PBEsol predicts that Al1 As3 Ga1 In1 (11-20) in P3m1, no. 156 (8.3 Å film) has a calculated E_gap of 1.19 eV. PW91 predicts that a (001) film of KI (about 10 Å thick) has a calculated E_gap of 4.06 eV. PBEsol predicts that As3 Ga1 In4 P2 (11-20) in R3m, no. 160 (4.2 Å film) has a calculated E_gap of 1.61 eV. HSE06 predicts that a (010) film of In1 N3 Sc1 Y1 (about 7 Å thick (on the ordered crystal's own axes), with Al for the outermost Y) has a calculated E_gap of 1.70 eV. HSE06@PBE predicts that Ga1 In2 P3 (100) in I-4m2, no. 119 (6.1 Å film) has a calculated E_gap of 1.01 eV. LDA gives Hf2 S2 Se1 Te1 in Pm, no. 6 a calculated E_gap of 0.00 eV. HSE06@PBE predicts that Mg4 O5 Zn1 (001) in Immm, no. 71 (22.1 Å film) has a calculated E_gap of 3.64 eV. HSEsol gives magnesium metastannate in R32, no. 155 a calculated E_gap of 3.58 eV. In the lab, MgSnO3 (phase not stated) shows an optical gap of 3.38 eV (film, direct allowed, spray-deposited from 1:1 Mg:Sn solution, annealed at 500 C, Tauc plot). HSE06@PBE predicts that Al4 As5 Ga1 (100) in Imm2, no. 44 (4.0 Å film) has a calculated E_gap of 2.53 eV. PBE0@PBE predicts that w-boron nitride (10-10) (6.6 Å film) has a calculated E_gap of 6.19 eV. In experiments on bulk BN (hexagonal, P63/mmc), the band gap is 6.4 eV (approximate). PBE gives tellurium dioxide (010) in P212121, no. 19 (7.4 Å film) a calculated E_gap of 3.03 eV. Measurements on bulk TeO2 (α, P41212) find an optical gap of 3.75 eV. r²SCAN gives Al1 As5 In4 in Cm, no. 8 a calculated E_gap of 0.31 eV. PBE gives As1 In3 P1 Sb1 (010) in Imm2, no. 44 (8.9 Å film) a calculated E_gap of 0.57 eV. r²SCAN predicts that Mo3 S6 Te2 W1 in Pm, no. 6 has a calculated E_gap of 0.88 eV. vdW-DF-cx predicts that Ga1 In3 Sb4 (010) in Cm, no. 8 (6.9 Å film) has a calculated E_gap of 0.30 eV. HSEsol gives Mg1 S1 Se1 Sn1 (11-20) in R3m, no. 160 (3.9 Å film) a calculated E_gap of 2.99 eV. LAK predicts that Hf1 S3 Se1 Zr1 in Cm, no. 8 has a calculated E_gap of 1.07 eV. PBEsol predicts that C6 Ge2 Si1 Sn3 in Cm, no. 8 has a calculated E_gap of 1.08 eV. HSE06 predicts that Ge1 Lu1 Nb1 O8 Si1 in I-4m2, no. 119 has a calculated E_gap of 4.40 eV. HSE06 gives As3 Ga2 In2 Sb1 in Pm, no. 6 (remark: doubtful: the step to a band edge, which was taken from another method's bands, may not hold here) a calculated E_gap of 0.00 eV. WC gives a (010) film of Ga2Se3 (about 12 Å thick, with Te for the outermost Se) a calculated E_gap of 1.13 eV. HSE03 predicts that a sheet of S3 Se2 Sn3 Te1 has a calculated E_gap of 1.01 eV. r²SCAN gives Fe1 Ni1 (001) in Pmma, no. 51 (12.9 Å film) a calculated E_gap of 0.00 eV. LDA predicts that Ba1 Ge1 Mn1 (100) in P4/nmm, no. 129 (9.9 Å film) has a calculated E_gap of 0.00 eV. HSEsol predicts that the (100) surface of TiSiO4 in Cmmm (12.5 Å film) has a calculated E_gap of 2.74 eV. HSE06 gives HfZrSiGeO8 in P2 a calculated E_gap of 4.93 eV. HSE06 gives Cl12 Cs4 Pb1 Sn1 in P4/mmm, no. 123 a calculated E_gap of 2.84 eV. GW (G0W0 from PBE) predicts that Mo1 S2 Se1 Te1 W1 in P3m1, no. 156 (remark: doubtful) has a calculated E_gap of 1.00 eV. PBEsol predicts that Mg1 O4 Zn3 (010) in Cm, no. 8 (4.9 Å film) has a calculated E_gap of 1.87 eV. Measurements on Mg1 O4 Zn3 (alloy, P63mc) find a band gap of 3.83 eV (film, optical absorption). PBE gives the (001) surface of rock-salt InP in Fm-3m (13.8 Å film) a calculated E_gap of 0.00 eV. In experiments on bulk InP (phase not stated), the band gap is 1.34 eV (ion-implanted). HSE06 gives rutile tin dioxide (100) in P42/mnm, no. 136 (12.1 Å film) a calculated E_gap of 2.73 eV. As measured, bulk SnO2 (tetragonal, P42/mnm) has a band gap of 3.6 eV. PBE predicts that the (110) surface of orthorhombic tridymite (silica) in C2221, no. 20 (4.4 Å film) has a calculated E_gap of 5.37 eV. Measurements on bulk SiO2 (quartz, P3121) find a band gap of 9.0 eV (approximate).